First-principles data

monoclinic ordered Ta1.5Nb0.5O5 (Pm)
functional: r2SCAN
energy relative to the composition-weighted average of Ta2O5 and Nb2O5 in their Pbam forms: 0.743 meV/atom

monoclinic Mo4Se4TeS3 (Cm), Sb substitutional on Se (Sb_Se) (site 1 of 4), site fraction 1/8
functional: r2SCAN+rVV10
remark: doubtful: it includes the strain energy of another functional's geometry
substitution energy E_sub: 2.16 eV

spinel zinc gallate (Fd-3m), neutral vacant O site (Va_O), 28 atoms/cell
functional: HSE06@PBE
calculated widest band gap in the vicinity of the Fermi level: 2.070 eV
calculated ε(lowest unoccupied) − ε(highest occupied): 2.070 eV

rhombohedral platinum bismuth antimonide Pt4Bi7Sb (R3)
functional: vdW-DF-cx
remark: doubtful: it includes the strain energy of another functional's geometry
energy relative to the composition-weighted average of PtBi2 and PtSb2 in their Pa-3 forms: 4.852 meV/atom

orthorhombic W2Mo intermetallic (Cmme), (110) facet, film 3.8 angstroms in thickness
functional: LDA
surface energy σ: 3.63 J m⁻²

AlAs, (110) film, about 14 Å thick
functional: revPBE+D3
valence band maximum below the vacuum level: 5.15 eV

Sb2Te3 (antimony telluride), 2D form
functional: PBE+D3
conduction band minimum below the vacuum level: 4.28 eV

trigonal ordered W0.5Mo0.5Si(10-10) surface (P-3m1), film 5.4 angstroms in thickness
functional: PBEsol
⟨d_NN⟩: 2.467 angstrom
separation of the film's two opposite outermost atomic planes: 4.528 angstrom
minimum atomic pair distance r_min: 2.450 angstrom

monoclinic ordered Hf0.5Zr0.5N (Pm)
functional: r2SCAN
length of lattice vector a: 5.582 angstrom
length of lattice vector b: 3.218 angstrom
c lattice constant: 7.903 angstrom

Ga2TeSe (P-3m1)
functional: HSE06@PBE
calculated lowest direct bandgap: 1.016 eV
observed: GaTe0.5Se0.5 (alloy, monoclinic, C2/m): band gap = 1.8 eV (nanostructure, photoluminescence)

tetragonal titanium nickel silicide TiNiSi(001) surface (P4/nmm), film 12.4 angstroms in thickness
functional: PBEsol
mean density of states in a window of roughly ±0.2 eV centred on E_F: 0.564 states/eV per atom

diamond-cubic germanium(111) surface (Fd-3m), film thickness: 16.4 Å, termination: H
functional: r2SCAN
remark: doubtful: it includes the strain energy of another functional's geometry
E_surf with the bulk solid and H2 molecules as reference states: 0.310 J m⁻²

monoclinic barium strontium cadmium phosphide BaSrCd4P4 (C2/m)
functional: PET-MAD-S 1.6 (machine-learned potential)
shear modulus (VRH average): 32.99 GPa
VRH Young's modulus: 82.38 GPa
frequency of the highest optical mode at Γ in the computed cell: 277.4 1/cm
energy relative to the composition-weighted average of BaCd2P2 and SrCd2P2 in their P-3m1 forms: 5.668 meV/atom
Voigt-Reuss-Hill Poisson ratio ν_VRH: 0.249
longitudinal sound speed in the polycrystalline material: 4.304 km/s

beta-tin silicon (I41/amd)
functional: PET-OMat-S (machine-learned potential)
volume per atom: 15.3 Å³/atom
observed: Si (Fd-3m): volume = 20.02 Å³/atom (diffraction)

NiAs-type chromium antimonide(10-10) surface (P63/mmc), film 13.5 angstroms in thickness
functional: LDA
remark: doubtful
magnetic moment per atom: 1.23 μB per atom

monoclinic RbGeCl3 (rubidium germanium chloride) (P21/m), (100) facet, film 16.4 angstroms in thickness
functional: SCAN
remark: doubtful: it includes the strain energy of another functional's geometry
surface energy σ: 0.14 J m⁻²